Compound & Space group & Case & Method & Volume [A^3/atom] & lab value \\
\hline
LuNiFeO4 & R3m & (0001)-plane biaxial strain: +1.2% & PBE & 12 & - \\
Sn5GeSi4 & Imm2 & - & LDA & 27 & - \\
CuInSnO4 & Pmc2_1 & pressurized to 5 GPa & PBEsol & 11 & - \\
Zn2STe & R3m & -0.8% biaxial strain in the (0001) plane & PBE+D3 & 24 & - \\
yttrium tantalate (YTaO4) & P-4m2 & - & SevenNet-l3i5 (machine-learned potential) & 12 & YTaO4 (P2/c): volume = 12.21 Å³/atom (diffraction) \\
PbSi5N8 & Pm & - & GFN1-xTB (tight binding) & 12 & - \\
Sr2H2ClBr & P4mm & - & PW91 & 21 & - \\
MgHg4S5 & I-4 & uniaxial [110] strain of +1.5% & PET-MAD-S 1.6+D3(BJ) (machine-learned potential) & 25 & - \\